{"formula": "WC-type ruthenium monoboride", "xc": "TPSS", "atomic volume [A^3/atom]": 10.1}
{"formula": "Zr3S5Te", "sg": "P31m, #157", "xc": "rVV10", "atomic volume [A^3/atom]": 25.1}
{"formula": "MoRh", "sg": "Cmmm, #65", "xc": "DFT-r2SCAN", "atomic volume [A^3/atom]": 14.5}
{"formula": "In2Ga3P3As2", "sg": "R3m, #160", "xc": "DFT-HSE06", "atomic volume [A^3/atom]": 23.5}
{"formula": "VN (vanadium nitride)", "sg": "P-62m, #189", "experiment": "VN (Fm-3m): volume = 8.79 Å³/atom (diffraction)", "xc": "DFT (LDA)", "atomic volume [A^3/atom]": 8.9}
{"formula": "ScInCl4Br2", "sg": "C2, #5", "xc": "DFT (LDA)", "atomic volume [A^3/atom]": 25.7}
{"formula": "InAu2Sb", "sg": "R-3m, #166", "xc": "PET-OMAD-S (machine-learned potential)", "atomic volume [A^3/atom]": 22.1}
{"formula": "MgZnO2", "sg": "P-4m2", "xc": "DFT-PBEsol", "atomic volume [A^3/atom]": 11.8}
{"formula": "HfZr7Si4", "sg": "Amm2, #38", "xc": "DFT-r2SCAN", "atomic volume [A^3/atom]": 19.3}
{"formula": "BaMnCoP2", "sg": "I-4m2, #119", "xc": "r2SCAN+rVV10", "remark": "doubtful: the cells may be in different spin or electronic states, so their differences needn't come from the stated change", "atomic volume [A^3/atom]": 17.7}
{"formula": "MgTiCuZn", "sg": "F-43m, #216", "xc": "SCAN", "atomic volume [A^3/atom]": 14.9}
{"formula": "Zr6CoSe2", "sg": "P-62m, #189", "xc": "DFT-PBEsol", "atomic volume [A^3/atom]": 18.7}
{"formula": "NaO (sodium peroxide)", "sg": "P6_3/mmc, #194", "case": "at 3 GPa", "experiment": "NaO (P-62m) at ambient pressure: volume = 12.40 Å³/atom (diffraction)", "xc": "DFT-PBEsol", "atomic volume [A^3/atom]": 11.7}
{"formula": "CuGaW2O6", "sg": "R3, #146", "xc": "r2SCAN+SOC", "atomic volume [A^3/atom]": 10.4}
{"formula": "ZrNi2Si2", "sg": "I4/mmm, #139", "case": "at 10 GPa", "experiment": "ZrNi2Si2 (I4/mmm) at ambient pressure: volume = 13.61 Å³/atom (diffraction)", "xc": "DFT-HSE06", "atomic volume [A^3/atom]": 12.9}
{"formula": "CaEu3Sn8", "sg": "P-3m1", "xc": "HISS", "remark": "doubtful: it relaxed to a cell whose proportions differ from the given one's by over 8%", "atomic volume [A^3/atom]": 31.7}